Computed values

Li2V2Se3S (P3m1) (in the Li2Nb2Se3S lattice) was studied in PET-OMAD-S (machine-learned potential), where its bulk modulus B equals 51 GPa.
Zr3NbCN3 (P4/mmm) was studied in MACE-MPA-0 (machine-learned potential), where its bulk modulus B equals 271 GPa.
Within PET-MAD-S 1.6 (machine-learned potential), NiTe2 (Pa-3) is found to have a bulk modulus B of 77 GPa. Experimentally, NiTe2 (P-3m1) has a bulk modulus of 53.3 GPa (synchrotron powder XRD at room temperature).
InAl4P4As (I-4) (in the GaAl4P4As lattice) was studied in MACE-MPA-0 (machine-learned potential), where its bulk modulus B equals 107 GPa.
Within DFT-PBEsol, Ag2InGaS4 (I-42m) is found to have a bulk modulus B of 68 GPa.
Zr3TiSb4 (P3m1) was studied in DFT-r2SCAN, where its bulk modulus B equals 97 GPa.
Within DFT-PBEsol, ordered Ge0.2Si0.8C (P3m1) is found to have a bulk modulus B of 215 GPa.
Within DFT-r2SCAN, Al5C3N (P63mc) is found to have a bulk modulus B of 177 GPa.
LiIn3 (Pm-3m) was studied in DFT-r2SCAN, where its bulk modulus B equals 41 GPa.
Within MACE-MPA-0 (machine-learned potential), CsMnFeCl6 (P312) (remark: not the ground state) is found to have a bulk modulus B of 17 GPa.
CoPS (P213) was studied in PET-OMAD-S (machine-learned potential), where its bulk modulus B equals 160 GPa.
Within PET-OMat-S (machine-learned potential), AgIn2PSe2 (I-4m2) is found to have a bulk modulus B of 48 GPa.
Within r2SCAN+D3(BJ), Na2PdI6 (R-3) is found to have a bulk modulus B of 16 GPa.
Within DFT-PBEsol, InCu2SnBi (C2/m) is found to have a bulk modulus B of 69 GPa.
Within DFT-r2SCAN, NbMn4Mo5 (P4/mmm) (remark: doubtful) is found to have a bulk modulus B of 154 GPa.
Within DFT-PBEsol, NaScSe2 (P63/mmc) is found to have a bulk modulus B of 47 GPa.